Simulation summary

[DFT-PBEsol] Pb4SnS2Te3 in C2/m, monoclinic: lattice constant a = 13.83 Å, lattice constant b = 6.236 Å, lattice constant c = 9.773 Å, density = 7.752 g/cm³, mean distance to the nearest neighbour = 2.984 Å, β of the conventional cell = 134.9 °
[GFN1-xTB (tight binding)] fluorite-type CoSi2 in Fm-3m, +1% uniaxial strain along [111]: volume = 13.7 Å³/atom; vs expt.: unstrained CoSi2 (Fm-3m): volume = 12.87 Å³/atom (diffraction)
[DFT-r2SCAN] Cs3La3Si2I4 in Cc, +1% biaxial strain in the (001) plane: computed band gap = 0.79 eV
[PBE+D3(BJ)] ZrTe2 in P-3m1, trigonal, pressurized to 2 GPa: lattice constant a = 3.814 Å, lattice constant c = 6.432 Å, density = 7.098 g/cm³, mean distance to the nearest neighbour = 2.868 Å, shortest distance from Zr to its first shell of neighbours = 2.868 Å, longest distance from Zr to its first shell of neighbours = 2.868 Å; vs expt.: ZrTe2 (CdI2 type, P-3m1) at ambient pressure: a = 3.95 Å; ZrTe2 (P-3m1) at ambient pressure: density = 6.38 g/cm³
[AM05] LaLuNb2O8 in I-4: computed smallest direct gap = 3.781 eV
[MACE-MPA-0 (machine-learned potential)] NiGe2 in P-3m1, trigonal: lowest optical phonon at the zone centre (negative if imaginary) = 78.12 cm⁻¹
[PET-OMat-S+D3(BJ) (machine-learned potential)] TiMoCo2Si2 in Pmc21, at 4 GPa: volume = 12.1 Å³/atom
[DFT-PBEsol] RuNi3GeSi3 in R3, rhombohedral: density = 7.619 g/cm³, mean distance to the nearest neighbour = 2.378 Å, lattice constant a = 6.384 Å, lattice constant c = 8.039 Å, mean distance from the Ni site to its 13 nearest neighbours = 2.603 Å